With DFT (LDA), we obtain for monoclinic PtPdSi₂ (#11) (+2.4% [001] uniaxial strain) a density of states within about 0.2 eV of the Fermi level of 0.280 states/eV per atom.

Calculations on rhombohedral Zn₂SnSiO₆ (#146) with DFT-PBE yield a volume of 10.6 Å³ per atom.

With PET-MAD-S 1.6 (machine-learned potential), we obtain for orthorhombic In₅B₃N₈ (#35) (remark: without LO-TO splitting) a highest zone-center phonon frequency of 895 cm⁻¹.

Measurements on unstrained AlCu (C2/m) find a volume of 14.03 Å³/atom (diffraction). With DFT-PBE, we obtain for η2-AlCu (C2/m) (+2.4% biaxial strain in the (100) plane) a volume of 14.6 Å³ per atom.